monoclinic Li₅CrMn₃P₄ (Cm) by r2SCAN -> cell volume per atom 15 Å^3/atom
rhombohedral Fe₄Pt (R3̄m) by r2SCAN -> cell volume per atom 13 Å^3/atom
orthorhombic ZrMn₂Fe₃P₃ (Amm2) by r2SCAN -> cell volume per atom 13 Å^3/atom
monoclinic MnNbCl₆ (C2/c) by r2SCAN+U+rVV10 -> cell volume per atom 25 Å^3/atom
trigonal PbCu₂SiS₄ (P3₁21) by r2SCAN+rVV10 -> cell volume per atom 20 Å^3/atom
trigonal NaNiInF₆ (P321) by r2SCAN+U -> cell volume per atom 13 Å^3/atom
rhombohedral Ca₃Ag₂Al₇ (R3̄m) by r2SCAN -> cell volume per atom 20 Å^3/atom; vs observed: volume 20.31 Å³/atom (diffraction)
trigonal NaAl₃Ge₂O₉ (P3̄) by r2SCAN -> cell volume per atom 10 Å^3/atom
SiCCl2F6 (P21) by r2SCAN+rVV10 -> cell volume per atom 17 Å^3/atom
trigonal Ge₄S₃Cl₂ (P3̄m1) by rev-vdW-DF2 -> cell volume per atom 22 Å^3/atom
tetragonal CsPb₂F₅ (I4/mcm) by PBE -> cell volume per atom 22 Å^3/atom
monoclinic Ca₅UC₄ (C2) by PBE -> cell volume per atom 21 Å^3/atom
orthorhombic NaFeC₂ (Amm2) by r2SCAN -> cell volume per atom 13 Å^3/atom
monoclinic Na₃GaH₆ (Cc) by r2SCAN -> cell volume per atom 14 Å^3/atom
NaLiEr2Te4 (R-3m) by r2SCAN -> cell volume per atom 30 Å^3/atom
monoclinic ThCCl (C2/m) by r2SCAN+rVV10 -> cell volume per atom 22 Å^3/atom